Formula & Symmetry & Case & Functional & Result & experimental value \\
\hline
RbLiWO4 & I-4 & -2.4% strain applied along the [001] axis & DFT-HSE06 & lattice parameter a 5.824 Å; lattice parameter c 7.833 Å; crystallographic density D_x 4.253 g/cm3; average nearest-neighbor distance ⟨d_NN⟩ 1.969 Å; shortest center-to-vertex distance in the Rb coordination polyhedron 2.997 Å; distance from Rb to its farthest first-shell neighbor 3.509 Å & - \\
Sr2HfO4 & Pbam & (001)-plane biaxial strain: +3% & DFT-HSE06 & lattice parameter a 6.215 Å; b 10.58 Å; lattice parameter c 3.309 Å; crystallographic density D_x 6.377 g/cm3; average nearest-neighbor distance ⟨d_NN⟩ 2.230 Å; shortest center-to-vertex distance in the O coordination polyhedron 2.089 Å & - \\
delta-GaSe & P63mc & - & r²SCAN+D3(BJ) & lattice parameter a 3.755 Å; lattice parameter c 32.19 Å; crystallographic density D_x 5.027 g/cm3; average nearest-neighbor distance ⟨d_NN⟩ 2.443 Å; shortest center-to-vertex distance in the Ga coordination polyhedron 2.430 Å; distance from Ga to its farthest first-shell neighbor 2.456 Å & a = 3.755, c = 31.99 Å (4-layer polytype, crystal structure determination); GaSe (hexagonal (lamellar)): density = 5.01 g/cm³ \\
ordered AgBr0.2I0.8 & I4/mmm & (110)-plane biaxial strain: +2% & DFT-r2SCAN & lattice parameter a 4.303 Å; lattice parameter c 30.77 Å; crystallographic density D_x 6.572 g/cm3; average nearest-neighbor distance ⟨d_NN⟩ 2.957 Å; shortest center-to-vertex distance in the Br coordination polyhedron 2.919 Å; distance from Br to its farthest first-shell neighbor 3.102 Å & - \\
rock-salt BaO & Fm-3m & - & DFT-HSE06 & lattice parameter a 5.531 Å; crystallographic density D_x 6.018 g/cm3; average nearest-neighbor distance ⟨d_NN⟩ 2.766 Å; shortest center-to-vertex distance in the O coordination polyhedron 2.766 Å; distance from O to its farthest first-shell neighbor 2.766 Å & a = 5.52 Å (powder, X-ray diffraction), density = 6.09 g/cm³ (halite, calculated from molar volume) \\
PdNi2Ga & P4/mmm & - & DFT-r2SCAN & lattice parameter a 3.649 Å; lattice parameter c 3.711 Å; crystallographic density D_x 9.864 g/cm3; average nearest-neighbor distance ⟨d_NN⟩ 2.580 Å & - \\
L12 PtFe3 & Pm-3m & - & DFT-r2SCAN & lattice parameter a 3.747 Å; crystallographic density D_x 11.45 g/cm3; average nearest-neighbor distance ⟨d_NN⟩ 2.649 Å; average distance between Fe and its 12 nearest neighbours 2.649 Å & a = 3.73 Å (L1_2, ordered, below 850 C) \\
HfMoSe3Te & P3m1 & - & r²SCAN+rVV10 & lattice parameter a 3.508 Å; lattice parameter c 13.43 Å; crystallographic density D_x 7.414 g/cm3; average nearest-neighbor distance ⟨d_NN⟩ 2.637 Å & - \\